With PET-OMat-S (machine-learned potential), we obtain for a neutral Pd antisite on the Te site in palladium ditelluride (PdTe₂) (space group Pa3̄) (24-atom supercell, Te-rich conditions) a defect formation energy of 1.6 eV.

Experimentally, SnSe (Fm-3m) has a volume of 27.27 Å³/atom (diffraction). Calculations on alpha-tin selenide (space group Pnma) with rev-vdW-DF2 yield a volume of 27 Å³ per atom.

With LDA (VWN), we obtain for ordered Cd₀.₂₅Hg₀.₇₅Te (space group P4̄3m) (remark: doubtful: it includes the strain energy of another functional's geometry) an energy of mixing from HgTe and CdTe in the F-43m structure of 3.275 meV/atom.

Calculations on SnSi4C5 (space group P3m1) with HSE03 yield a computed widest gap near the Fermi level of 1.152 eV and a computed gap between filled and empty levels of 1.152 eV.

Calculations on the (110) surface of PtNiSi2 (space group P4mm) (6.9 Å film) with MACE-MPA-0 (machine-learned potential) yield a surface energy of 0.9 J/m².

With GGA-PBEsol, we obtain for a two-dimensional crystal of PtS₂SeTeTi (remark: doubtful) a density of states within about 0.4 eV of the Fermi level of 0.245 states/eV per atom.

Calculations on Bi2Sb2S3Se3 (space group Pm) with r²SCAN+rVV10 (remark: doubtful: it includes the strain energy of another functional's geometry) yield an energy of formation of -0.4 eV per atom.

Calculations on rubidium hexafluorostannate (Rb₂SnF₆) (space group P3̄m1) with PW91 yield an energy of formation of -2.8 eV per atom.

Calculations on ordered Ga₀.₅Al₀.₅As₀.₅P₀.₅ (space group I2₁2₁2₁) with SevenNet-l3i5 (machine-learned potential) yield a volume of 22 Å³ per atom.

Calculations on the (11-20) surface of HfNbN2 (space group P-6m2) (7.6 Å film) with GGA-PBE yield a density of states within about 0.2 eV of the Fermi level of 0.579 states/eV per atom.

Calculations on ordered Cs₀.₇₅K₀.₂₅F (space group Pm3̄m) with r²SCAN (remark: doubtful: the cell and its end members may not have kept one structure) yield an energy of mixing from CsF and KF in the Fm-3m structure of 41.09 meV/atom.

With TPSS, we obtain for ordered TiVSi₁.₅Ge₀.₅ (space group Fmm2) a density of states within about 0.4 eV of the Fermi level of 0.628 states/eV per atom.

With GGA-PBEsol, we obtain for a Ti-for-Bi substitution (site 2 of 2) in Bi₂O₆SnZn (space group R3) (1/8 substitution) a lattice constant a of 5.649 Å, a lattice constant c of 14.21 Å, a mean distance from the doped site to its 6 nearest neighbours of 2.092 Å and a change in volume per atom of -2.155 %.

With r²SCAN+D3(BJ), we obtain for a two-dimensional crystal of SbScSeTe₂ (space group R3m) (3 monolayers) a cleavage energy of 0.4 J/m².

Calculations on the (110) surface of Heusler VMn2Al (space group Fm-3m) (6.1 Å film) with GGA-PBEsol (remark: doubtful) yield a work function of 4.9 eV.

Calculations on AlSiY(100) surface (space group Cmcm) (8.0 Å thick film) with GGA-PBE yield a work function of 3.5 eV.

With GGA-PBE, we obtain for a (112̄0) slab of AsGaInN (thickness t ≈ 8 Å (ordered-cell indices), Sb substitution at the outermost As sites) an electron affinity of 4.4 eV.

With SCAN, we obtain for ordered Sn₀.₁₂₅Si₀.₃₇₅Ge₀.₅ (space group C2) a computed widest gap near the Fermi level of 0.539 eV and a computed gap between filled and empty levels of 0.539 eV.

Calculations on ordered Ge₀.₅Si₀.₅O₂(110) surface (space group C222₁) (15.2 Å thick film) with LDA yield an electron affinity of 4.2 eV.

Calculations on the (11-20) surface of HgZnSeTe (space group R3m) (6.6 Å film) with PET-MAD-S 1.6+D3(BJ) (machine-learned potential) yield a surface energy of 0.3 J/m².

With RPBE, we obtain for ordered Sc₀.₂₅Al₀.₇₅N (space group Pm3̄m) a shear modulus (Hill average) of 174.7 GPa, a Young's modulus (Hill average) of 413.7 GPa, an energy of mixing from ScN and AlN in the Fm-3m structure of 166.5 meV/atom, a Poisson's ratio (Hill average) of 0.184, a longitudinal speed of sound in a polycrystal of 10.68 km/s and a transverse speed of sound in a polycrystal of 6.647 km/s.

Calculations on AsO₈SbTa₂ (space group Pnn2) with HSE06 (remark: doubtful: it includes the strain energy of another functional's geometry) yield an energy of mixing from AsTaO4 and SbTaO4 in the Pnna structure of -3.612 meV/atom.

With AM05, we obtain for a neutral As vacancy (site 1 of 2) in ordered AlP₀.₂₅Sb₀.₂₅As₀.₅ (space group I4̄) (32-site supercell) (remark: doubtful) a net spin moment of the cell of 0.333 μB and a largest spin moment on one atom of 0.084 μB.

Calculations on a Ga-for-Sb substitution in titanium diantimonide (TiSb₂) (space group I4/mcm) (1/16 substitution) with MACE-MPA-0 (machine-learned potential) yield a substitution energy of 0.5 eV.